Th4SiAs3 (P2/c)
functional: r²SCAN
electron-phonon resistivity at 300 K: 22.2 μΩ-cm

orthorhombic beryllium silicon nitride (Pna2$_{1}$, No. 33)
functional: DD-r2SCANH
theoretical VBM–CBM gap: 7.54 eV

Sr(N3)2 (Fddd)
functional: r2SCAN+rVV10
magnetic moment per atom: 0.00 μB/atom

AgMg$_{2}$InTe$_{4}$ (I-42m, No. 121)
functional: G0W0 from r2SCAN
G0W0 Fermi surface complexity factor for holes: 1.8
G0W0 hole effective mass along the lightest direction: 0.65 m_0
m$_{h}$* (G0W0, heaviest direction): 0.72 m_0
assured Fermi surface complexity factor for holes from G0W0: 1.8
assured hole density-of-states effective mass (G0W0): 1.00 m_0

CaHf3N4 (P63/mmc), (10-10) surface
functional: r²SCAN
work function Φ: 2.59 eV

Sc2In3 (P4/m)
functional: PBEsol
volume: 21.9 A^3/atom

Cd$_{2}$ZnS$_{3}$ (Cmc2$_{1}$, No. 36), temperature: 600, bands: hse06, carriers: electrons, doping: 19
functional: strained cells' levels (r2SCAN, without spin-orbit coupling)
electron DP constant: 4.9 eV

YZr3N4 (Pm-3m)
functional: r²SCAN
ρ$_{ph}$(300 K) along the most conductive axis: 16.88 μΩ-cm

W$_{5}$N$_{6}$ (P6$_{3}$/mcm, No. 193)
functional: r²SCAN
rigidity modulus: 242 GPa
modulus of elasticity in tension: 591 GPa

A15 V$_{3}$As, (111)-oriented surface
functional: r²SCAN
specific surface energy: 2.46 J/m^2

Ca$_{2}$La$_{2}$MgTi$_{3}$O$_{12}$ (P1, No. 1)
functional: HSE06, of the electrons alone, at long wavelengths
birefringence δ: 0.032
refractive index: 2.149

Ag2BeSiTe4 (I-4)
functional: r²SCAN
lattice thermal conductivity along the most conductive direction at room temperature (r2SCAN): 1.65 W/(m·K)

Y$_{2}$SiTe (I4$_{1}$/amd, No. 141)
functional: r2SCAN+rVV10
volume: 27.2 A^3/atom

ScNb$_{2}$O$_{6}$ (P4$_{2}$/mnm, No. 136)
functional: r2SCAN+rVV10
density ρ: 5.10 g/cm^3
signed distance to the hull of all other phases (positive above): 51 meV/atom
cohesive energy per atom: 7.02 eV/atom
N(E$_{F}$): 0.20 per eV per atom

NaCl-type strontia
functional: HSE06
magnetic moment per atom: 0.00 μB/atom

Nb$_{2}$RuB$_{2}$ (P4/mnc, No. 128)
functional: r²SCAN
volume: 11.8 A^3/atom

W5Si3-type Cr$_{5}$Si$_{3}$
functional: r2SCAN, from the Fermi surface
⟨ħω_p⟩: 1.38 eV

Gd$_{2}$InSbO$_{7}$ (Imma, No. 74)
functional: HSE06
theoretical minimum direct band gap: 3.95 eV
experimental value: Gd2InSbO7 (cubic pyrochlore, Fd-3m): band gap = 2.9 eV (powder, UV-visible absorption)

Sc$_{2}$GeSe$_{4}$ (C2/m, No. 12)
functional: HSE06
theoretical VBM–CBM gap: 1.02 eV

TiIrO$_{4}$ (Cmmm, No. 65)
functional: r²SCAN
volume: 10.6 A^3/atom

AgCoF6 (P-1)
functional: r²SCAN
largest atom-resolved magnetic moment: 2.87 μ_B
magnetic polarization J: 0.00 T
E(lowest non-FM order) − E(FM): -7 meV per magnetic atom

La$_{4}$In$_{4}$O$_{11}$ (P1, No. 1)
functional: HSE06
theoretical VBM–CBM gap: 2.05 eV

TiGeO4 (Cmmm)
functional: derived from AMSET without the carriers' screening of phonons (r2SCAN's bands fitted to HSE06's, with spin-orbit coupling), and from the phonons' Boltzmann equation (r2SCAN)
figure of merit zT at 900 K and optimal hole doping, with κ$_{l}$ scaled from its 300 K value: 0.0408

SrZnSe$_{2}$ (P-4m2, No. 115), (113)-oriented surface
functional: r2SCAN+rVV10
remark: perhaps lowered by a distortion
specific surface energy: 0.26 J/m^2

Ti$_{4}$SiC$_{2}$ (Cmcm, No. 63), (011)-oriented surface
functional: r²SCAN
specific surface energy: 2.30 J/m^2

Zr$_{2}$NiCu (P2$_{1}$/m, No. 11), (10-1)-oriented surface, treated as non-magnetic
functional: r²SCAN
work function Φ: 3.63 eV

Sr$_{2}$Sb (I4/mmm, No. 139)
functional: r2SCAN+rVV10
bulk modulus B: 31 GPa

Y2SnSe (I41/amd)
functional: HSE06
remark: without scattering by electrons; metallic, and in good metals electrons carry most of the heat; the lattice part leaves out scattering by electrons, so may be too high
HSE06 lattice thermal conductivity in the a direction at room temperature from the phonon BTE: 13.01 W/(m·K)
HSE06 phonon thermal conductivity in the b direction at room temperature from Boltzmann transport theory: 13.01 W/(m·K)
lattice part of the thermal conductivity parallel to c at room temperature (Boltzmann transport theory, HSE06 hybrid DFT): 7.42 W/(m·K)
directionally averaged lattice thermal conductivity κ$_{L}$ of the isotopically pure crystal at room temperature from the HSE06 phonon BTE: 11.52 W/(m·K)
lattice thermal conductivity along the most conductive direction at room temperature from the Boltzmann transport equation with HSE06: 13.01 W/(m·K)

Mg$_{2}$RhAg (P4/mmm, No. 123)
functional: r²SCAN
product λ⟨ω²⟩ of EPC constant and mean square phonon frequency: 70 meV²
logarithmic average phonon frequency ω$_{log}$ in r2SCAN, including any spin-orbit correction: 13.5 meV

cubic zirconium oxide sulfide
functional: r2SCANh
magnetic moment per atom: 0.00 μB/atom

In$_{4}$Sb$_{3}$P (Pmm2, No. 25)
functional: r2SCAN+rVV10
theoretical VBM–CBM gap: 0.00 eV

Y3Se2S (Immm)
functional: r²SCAN
reflectance difference between polarizations at 633 nm: 13 points